DFT results

| formula | space group | functional | lattice constant a [Å] | lattice constant c [Å] | density [g/cm³] | mean distance to the nearest neighbour [Å] | experimental value |
|---|---|---|---|---|---|---|---|
| collapsed tetragonal CaFe2As2 | I4/mmm | GGA-PBEsol | 3.936 | 10.20 | 6.340 | 2.448 | a = 3.887, c = 11.758 Å (tetragonal ThCr2Si2-type, 300 K, diffraction) |